First-principles data

| crystal | space group | theory | remark | result | lab value |
|---|---|---|---|---|---|
| cubic Sc2O3 | Ia-3 | r²SCAN | without LO-TO splitting | top optical phonon 667 cm⁻¹ | highest zone-centre phonon 669 cm⁻¹ (powder, Raman) |
| Nd2BC | C2/m | isotropic Eliashberg theory in r²SCAN | - | superconducting temperature by isotropic Eliashberg theory 0.7 K | - |
| MnMg3Te4 | P-3m1 | r²SCAN | - | shear modulus 24 GPa; Young's modulus 61 GPa | - |
| zinc blende Ge0.5Si0.5 | - | an optimally tuned hybrid with spin-orbit coupling | - | calculated band gap 1.03 eV | Ge0.5Si0.5 (alloy, amorphous): optical gap 1.43 eV (film, hydrogenated a-Si,Ge:H, about 50 at.% Ge, magnetron sputtered, Tauc plot) |